compound & symmetry & case & functional & remark & result & experiment \\
\hline
SnSi$_5$C$_6$ & Cm & neutral $\mathrm{V_{Si}}$ (site 1 of 5), 36-atom cell, from the pure elements & PET-OMAD-S (machine-learned potential) & - & defect formation enthalpy ΔH$_f$ 7.0 eV & - \\
palladium & Fm$\bar{3}$m & - & PBEsol & - & unit cell dimension a 3.878 Å & a = 3.891 Å (fcc) \\
ordered AlSb$_{0.5}$As$_{0.5}$ & P$\bar{4}$m2 & $\mathrm{Ge_{As}}$, 1 in 8 & SevenNet-l3i5 (machine-learned potential) & - & ΔE$_{sub}$ 0.8 eV & - \\
zeta-Nb$_4$C$_3$ (11$\bar{2}$0) & - & 4.7 Å film & PBEsol & - & γ$_{surf}$ 3.4 J m⁻² & - \\
ordered Mg$_{0.5}$Zn$_{0.5}$O & R$\bar{3}$m & $\mathrm{Au_{Zn}}$, under -1.5% of biaxial strain in the (0001) plane ({111} on the underlying cubic axes), 25% Au & revPBE+D3(BJ) & - & total spin magnetic moment of the cell 1 μB; largest single-site spin moment (m$_{max}$) 0.445 μB & - \\
MgSnO2I2 & Pmm2 & - & PBE+D3(BJ) & - & DOS within ~0.2 eV of E$_F$ 0.187 states/eV per atom & - \\
TiSnSrBaO$_6$ & Pmm2 & - & rigid-ion Morse (force field) & doubtful & cell volume per atom 13 A^3/atom & - \\
Ti$_2$N$_2$S & Cmc2$_1$ & - & PBE & - & relative permittivity ε$_r$ (electronic contribution, averaged over directions) 7.810 & - \\
Ca2Y2CAs2 & P-6m2 & Se substituting for As, 25% Se & r2SCAN & doubtful & DOS within ~0.4 eV of E$_F$ 0.274 states/eV per atom & - \\
spinel CrTiCuS$_4$ & Imma & - & LDA & doubtful: it includes the strain energy of another functional's geometry & formation energy from the elements -1.0 eV atom⁻¹ & - \\
manganese thiophosphate & C2/m & neutral $\mathrm{H_{i}}$, 30-atom cell & rev-vdW-DF2 & doubtful & total spin magnetic moment of the cell 0.012 μB; largest single-site spin moment (m$_{max}$) 4.085 μB & - \\
Hf$_2$ZrTi$_2$N$_5$ (hafnium zirconium titanium nitride) & C2/m & neutral $\mathrm{V_{N}}$ (next to 3 Hf, 2 Ti and 1 Zr), 30-atom cell & r2SCAN+SOC & - & DOS within ~0.4 eV of E$_F$ 0.405 states/eV per atom & - \\
TiGeO$_4$ & Cmmm & neutral $\mathrm{V_{O}}$ (next to 1 Ge and 2 Ti), 24-atom cell & PBEsol & - & average outward displacement of the defect's nearest neighbors -0.149 Å; displacement d$_{max}$ of the most displaced host atom 0.692 Å & - \\
AlB2-type TaB2 & P6/mmm & under +0.75% of biaxial strain in the (0001) plane & PBE & - & DOS within ~0.4 eV of E$_F$ 0.321 states/eV per atom & - \\
rutile SnO2 & P42/mnm & (110) surface, 13.5 Å film & r2SCAN & - & theoretical band gap 1.2 eV & bulk SnO2 (tetragonal, P42/mnm): band gap 3.6 eV \\
ordered Mg$_{0.2}$Zn$_{0.8}$O & Imm2 & - & PBEsol & - & cell volume per atom 12 A^3/atom & - \\
Sc4InN5 & C2/m & - & PBEsol & - & formation energy from the elements -1.6 eV atom⁻¹ & - \\
GaIn$_5$Te$_2$Se$_4$ & Cm & isolated sheet, 2 layers & HSE06@PBE & doubtful & electron affinity (EA) 4.5 eV & - \\
Rb$_2$KAuO (rubidium potassium gold oxide) & P4/mmm & - & MACE-MPA-0 (machine-learned potential) & - & cell volume per atom 33 A^3/atom & - \\
trigonal tellurium & P3$_2$21 & $\mathrm{Bi_{Te}}$, 1 in 27 & PBEsol & - & theoretical energy of the lowest unoccupied state relative to the highest occupied state 0.000 eV & - \\
cubic strontium dichloride (1 1 0) & - & 7.3 Å film & r2SCAN & - & ⟨d$_{NN}$⟩ 2.958 Å; slab thickness between the outermost nuclei 5.027 Å; shortest interatomic distance d$_{min}$ 2.893 Å & - \\
CdBiS2Br & C2/m & (010) surface, 8.0 Å film & PBEsol & - & γ$_{surf}$ 0.3 J m⁻² & - \\
TiGe & P63/mmc & - & PBE+SOC & - & DOS(E$_F$) 0.246 states/eV per atom; mean carrier speed at the Fermi energy 3.374 10⁵ m/s & - \\
InAl$_2$N$_3$ (indium aluminum nitride) & Cmc2$_1$ & (1 1 0) facet, 4.9 Å film & r2SCAN & - & γ$_{surf}$ 2.1 J m⁻² & - \\
ordered AlP$_{0.8}$As$_{0.2}$ & I$\bar{4}$ & neutral $\mathrm{V_{As}}$, 40-atom cell, from the pure elements & PBEsol & doubtful: it includes the strain energy of another functional's geometry & defect formation enthalpy ΔH$_f$ 4.3 eV & - \\
Zr$_2$CN & Pm & $\mathrm{Cl_{C}}$ (site 2 of 4), 25% Cl & LDA & - & DOS within ~0.4 eV of E$_F$ 0.358 states/eV per atom & - \\
silver indium ditelluride (11$\bar{2}$0) & R3m & 4.6 Å film & PBEsol & - & ⟨d$_{NN}$⟩ 2.712 Å; slab thickness between the outermost nuclei 3.268 Å; shortest interatomic distance d$_{min}$ 2.685 Å & - \\
maldonite (BiAu$_2$) & - & neutral $\mathrm{Au_{Bi}}$, 24-atom cell & PBE & - & average outward displacement of the defect's nearest neighbors -0.054 Å; displacement d$_{max}$ of the most displaced host atom 0.124 Å & - \\
In2Ga3AlN6 & P3m1 & - & PBEsol & - & unit cell dimension a 3.278 Å; c-axis length 16.16 Å & - \\
wurtzite BAs & P63mc & S substituting for As, 1 in 18 & GFN1-xTB (tight binding) & - & theoretical widest DOS gap near the Fermi level E$_F$ 1.141 eV; theoretical energy of the lowest unoccupied state relative to the highest occupied state 0.000 eV & undoped BAs (cubic (zinc blende), F-43m): band gap 1.82 eV (single crystal, 300 K, UV-visible absorption) \\
SnGe$_3$Se$_2$Te$_2$ & P1 & - & PBEsol & - & unit cell dimension a 4.123 Å; b-axis lattice constant 7.097 Å; c-axis length 7.306 Å & - \\
Cd$_3$F$_2$Br$_4$ & I4/mmm & - & HSE06@PBE & - & theoretical band gap 2.8 eV & - \\